Compound  Symmetry  System  experiment  Theory  Result
Ba2CeTaO6  Fm-3m  -  -  r²SCAN  shear modulus 59 GPa; tensile modulus 155 GPa
ScTiC2  P63/mmc  spin-restricted  -  r²SCAN  ρ_calc 4.27 g/cm3; cohesive energy 6.72 eV atom⁻¹; electronic density of states at the Fermi level N(EF) 0.32 per eV per atom
KCr3Se3S2  P21/m  -  -  PBE  E_form -0.8 eV atom⁻¹
YNi3Ga2  P6/mmm  -  volume 14.99 Å³/atom (diffraction)  PBE  volume per atom 15 Å³/atom
SrHg2ZnO4  I222  -  -  HSEsol  calculated minimum vertical gap between the valence and conduction bands 2.87 eV; ρ_calc 8.33 g/cm3; signed distance to the hull of all other phases (positive above) 129 meV per atom
La2Cd9Bi9  Cm  -  -  r²SCAN  volume per atom 34 Å³/atom
LuPS4  P21/c  -  -  r²SCAN+rVV10  magnetic moment per atom 0.0 Bohr magnetons per atom
β-niobium subnitride  -  -  Nb2N (β, hexagonal, L'3 type, P63/mmc): density 8.33 g/cm³ (directly measured density)  r²SCAN  ρ_calc 8.21 g/cm3; signed distance to the hull of all other phases (positive above) -152 meV per atom; cohesive energy 6.94 eV atom⁻¹; electronic density of states at the Fermi level N(EF) 0.37 per eV per atom